crystal & space group & case & functional & remark & volume [Å³ per atom] & experiment \\
\hline
orthorhombic TaMn4PtC2 & Immm & - & HSE06 & doubtful: it relaxed to a cell whose proportions differ from the given one's by over 8% & 13.2 & - \\
orthorhombic Au3Ge & Pmmn & - & LDA & - & 17.0 & - \\
Nb6Cr5Ni & Immm & -1.2% uniaxial strain along [001] & PBEsol & - & 14.3 & - \\
orthorhombic Mn2Ni4PtPd & Pmmm & biaxial ε∥ = +0.75%, (001) plane & MACE-MPA-0 (machine-learned potential) & - & 12.9 & - \\
Rb2CdTiO4 & I-4 & - & LDA & - & 17.5 & - \\
high tridymite (SiO2) & - & - & BKS (force field) & - & 16.9 & volume = 15.23 Å³/atom (diffraction) \\
chalcopyrite AgInSe2 & I-42d & -0.5% biaxial strain in the (110) plane & LDA & - & 27.1 & unstrained AgInSe2 (I-42d): volume = 27.00 Å³/atom (diffraction) \\
Si2H2Cl4 & P21/c & at 2 GPa & rVV10 & - & 19.6 & - \\
tetragonal ordered Ga0.2Al0.8As0.4Sb0.6 & I-4m2 & - & PET-OMat-S+D3(BJ) (machine-learned potential) & - & 26.5 & - \\
rhombohedral GdKSe2 & R-3m & - & r2SCAN & - & 29.7 & - \\
orthorhombic ordered ZnPbS0.5SeTe0.5 & Amm2 & - & r2SCAN & - & 30.1 & - \\
tetragonal Ag2CuAl2 & I4/mmm & - & vdW-DF3-opt1 & - & 15.4 & - \\
Tl2SbBi & Ima2 & - & PBEsol & - & 38.5 & - \\
Al7P2As3Sb2 & Cm & - & r2SCAN & - & 23.9 & - \\
In4HgTe3 & Cmmm & - & PET-OMat-S (machine-learned potential) & - & 31.2 & - \\
cinnabar (HgS) & P3221 & - & vdW-DF-cx & - & 22.1 & volume = 23.55 Å³/atom (diffraction) \\
orthorhombic C4H12Sn & Pnma & - & CHGNet 0.3.0+D3(BJ) (machine-learned potential) & - & 8.1 & - \\
Au2GaSn2 & Cmc21 & +1.2% uniaxial strain along [010] & HSE12s & - & 24.3 & - \\
tetragonal Ti3MoAl2 & P4/mmm & - & WC & - & 15.8 & - \\
monoclinic MgCu2SiS2Se2 & C2 & - & HSE12s & - & 20.5 & - \\
orthorhombic Ta3N5 & Cmcm & biaxial ε∥ = +0.5%, (100) plane & CHGNet 0.3.0 (machine-learned potential) & - & 13.1 & unstrained Ta3N5 (Cmcm): volume = 12.73 Å³/atom (diffraction) \\
HgSn4S2Te3 & I4/mmm & - & PET-OMat-S (machine-learned potential) & - & 29.9 & - \\
Mo5Ge & Cmmm & - & PBEsol & - & 15.1 & - \\
monoclinic C22H18B2 & P21/c & - & r2SCAN+D4 & - & 9.1 & volume = 9.31 Å³/atom (108 K, diffraction) \\